First-principles data

formula & symmetry & case & functional & remark & result & measured \\
\hline
(1 1 0) lanthanum hafnate pyrochlore surface & - & - & r2SCAN+rVV10 & - & H2O adsorption energy with the functional used in this calculation -1.12 eV & - \\
Zn11Pr & I41/amd, #141 & - & DFT (r2SCAN) & - & mass density 7.63 g/cc; energy relative to competing phases -4 meV per atom; N(EF) 0.23 per eV per atom & density 7.35 g/cm³ (BaCd11 type, X-ray density, X-ray powder diffraction) \\
W8TiSc7Sr16O48 & P-1, #2 & - & r2SCAN+U & - & atomic volume 13 Å³ per atom & - \\
CdAg2SiS4 & Pmn21, #31 & - & hybrid DFT (HSE06) & - & theoretical direct band gap 2.21 eV; theoretical band gap with SOC 2.20 eV & band gap 2.56 eV (powder, diffuse reflectance) \\
Zn2TiO4 (zinc orthotitanate) & I-42d, #122 & - & DFT (r2SCAN) & - & heat of formation -2.3 eV/atom & Zn2TiO4 (Fd-3m): formation enthalpy -1650 kJ/mol, or -2.4426 eV/atom (298 K) \\
SiO2 (silica) & Ibam, #72 & substitutional nitrogen on the oxygen site (NO) & r2SCAN, against HSE06's band edges & - & donor level below the CBM 6.44 eV; acceptor energy level EA measured from the top of the valence band 3.64 eV; ionization energy of the deepest defect level, measured from the nearer band edge 3.64 eV; defect emission peak energy 2.62 eV; classical capture barrier 1.26 eV & - \\
Ru3Ra2O8 & C2/m, #12 & - & DFT (r2SCAN) & - & heat of formation -1.7 eV/atom & - \\
LaNi2P2 & I4/mmm & (102) surface, no spin & DFT (r2SCAN) & - & E_surf 1.0 J m-2 & - \\
(0 0 1) In3CuP2S2 surface & P-4m2, #115 & - & HSE06, as a correction to r2SCAN+rVV10 & - & HSE06 ionization potential 5.73 eV; hybrid-functional (HSE06) electron affinity at the most stable facet 4.68 eV & - \\
Gd2Zr2O7 (gadolinium zirconate) & Fd-3m, #227 & - & r2SCAN+rVV10 & - & heat of formation -3.8 eV/atom & - \\
CaCe2B2N4 & Immm & - & DFT (r2SCAN) & - & net spin moment 0.0 μ_B/atom & - \\
YNbN2 & Pnma & (102) surface & DFT (r2SCAN) & - & E_surf 1.9 J m-2 & - \\
Ho5AsS4 & Immm & (103) surface & DFT (r2SCAN) & - & E_surf 0.9 J m-2 & - \\
(10-10) GaMn2C MAX phase surface & P63/mmc, #194 & - & r2SCAN+rVV10 & - & WF 4.4 eV & - \\
ZnAlAsSe & Pmm2 & - & r2SCAN+rVV10 & - & net spin moment 0.0 μ_B/atom & - \\
CdMgS2 & R-3m, #166 & - & r2SCAN+rVV10 & - & atomic volume 19 Å³ per atom & - \\
GeVO5P & P-1, #2 & - & HSE06 (on a learned potential's structures, which DFT didn't relax again where its forces were small, with any size correction from that potential's own relaxations, and in HSE06's lattice) & - & lowest barrier to long-range interstitial Cu migration with the HSE06 hybrid functional 0.886 eV & - \\
Ba24Zr5WO36 & P-3 & - & DFT (r2SCAN) & - & atomic volume 18 Å³ per atom & - \\
Sc5Hf5Si6 & Amm2 & - & r2SCAN+rVV10 & - & heat of formation -0.8 eV/atom & - \\
Pd3Te8 & R-3, #148 & - & r2SCAN+rVV10 & - & atomic volume 25 Å³ per atom & - \\
Al2FeB2 & P4/mbm, #127 & - & DFT (r2SCAN) & the magnetic order is undecided & max. atomic moment 0.72 Bohr magnetons; magnetization 0.00 T; Fermi-level spin polarization magnitude 0.00 %; magnetic energy difference ΔE = E_other − EFM (lowest-energy other order) -3 meV per magnetic atom & - \\
BiGdSr & I4/mmm, #139 & - & DFT-LDA & - & shear modulus 25 GPa; Young's modulus 62 GPa & - \\
HoScO3 (holmium scandate) & Pnma, #62 & - & an optimally tuned hybrid (PBE-based) & 4f levels left out & theoretical difference between the minimum direct gap and the fundamental gap with the optimally tuned hybrid functional 0.02 eV; optimally tuned short-range exact-exchange fraction 27.1 %; spatial spread of the Wannier orbital on which the hybrid functional is tuned 1.20 Å² & - \\
Ag2K2GeS4 & Fddd, #70 & - & DFT (r2SCAN) & - & net spin moment 0.0 μ_B/atom & - \\
InNi2O4 & Fd-3m, #227 & - & DFT (r2SCAN) & - & atomic volume 11 Å³ per atom & - \\
In3Ag4Li2 & C2/m, #12 & - & DFT (r2SCAN) & - & K0 64 GPa & - \\
Pd7MgAs2 & I4/mmm, #139 & - & DFT (r2SCAN) & - & K0 148 GPa & - \\
LiGdMo2O8 & I-4 & ion: H, by: interstitial, directions: 3 & r2SCAN (on a learned potential's structures, which DFT didn't relax again where its forces were small, with any size correction from that potential's own relaxations) & here with no correction for the supercell's size & activation barrier for interstitial hydrogen migration in three dimensions 0.934 eV & - \\
CuRh3Sc4 & Im-3m, #229 & - & DFT (r2SCAN) & - & shear modulus 46 GPa; Young's modulus 124 GPa & - \\
TiVO3 & R3c & - & r2SCAN+U+rVV10 & - & theoretical band gap 0.8 eV & - \\
spinel magnesium orthogermanate & - & - & hybrid DFT (HSE06) & - & smallest HSE06 direct gap between the first and second conduction bands near the band edge (up to 5 eV) 1.55 eV & - \\
(1 1 0) pyrochlore lutetium titanate surface & - & - & DFT (r2SCAN) & - & E_surf 1.3 J m-2 & - \\